First-principles data

cubic ScIrCo₄ in F4̄3m, no. 216 / SevenNet-l3i5 (machine-learned potential) / cell volume per atom 13.0 Å³ per atom
tetragonal RuRhAl₂ in P4/mmm, no. 123 / r2SCAN / cell volume per atom 13.2 Å³ per atom
MgZn4S3Se2 in R3m / PET-OMat-S (machine-learned potential) / cell volume per atom 22.1 Å³ per atom
orthorhombic Ga₂BAs₃ in Imm2, no. 44 / PBEsol / cell volume per atom 19.2 Å³ per atom
Hg4STe3 in Amm2 / PET-OMAD-S (machine-learned potential) / cell volume per atom 32.2 Å³ per atom
Sc2Au3Zn in P-3m1 / r2SCAN+SOC / cell volume per atom 18.0 Å³ per atom
tetragonal TaTiW₆ in P4/mmm, no. 123 / MACE-MPA-0 (machine-learned potential) / cell volume per atom 16.3 Å³ per atom
orthorhombic TiAl₂ in Cmcm, no. 63 / PBEsol / cell volume per atom 15.8 Å³ per atom; vs experimental value: TiAl2 (Cmmm): volume = 16.09 Å³/atom (diffraction)
tetragonal Al₂AsSb in P4/nmm, no. 129 / PET-OMat-S (machine-learned potential) / cell volume per atom 21.4 Å³ per atom
tetragonal Rb₂ZnSnTe₄ in I4̄2m, no. 121 / PBEsol / cell volume per atom 33.9 Å³ per atom
cubic Ta₃Si in Pm3̄m, no. 221 / LDA / cell volume per atom 16.1 Å³ per atom
L21 ScCu₂In / rMS-RPBEl / cell volume per atom 16.3 Å³ per atom; vs experimental value: volume = 16.09 Å³/atom (diffraction)
orthorhombic CoPdAgIn in Pmmm, no. 47 / LDA (remark: doubtful: it relaxed to a cell whose proportions differ from the given one's by over 8%) / cell volume per atom 14.8 Å³ per atom
rhombohedral Ti₂IrNi₃ in R3̄m, no. 166 / PET-OMat-S (machine-learned potential) / cell volume per atom 13.3 Å³ per atom
cubic Ti₄O in Pm3̄m, no. 221 / HSE06 / cell volume per atom 14.1 Å³ per atom
monoclinic Be₃ZnSeTe₃ in Pm, no. 6, -2% biaxial strain in the (100) plane / HSE06 / cell volume per atom 21.9 Å³ per atom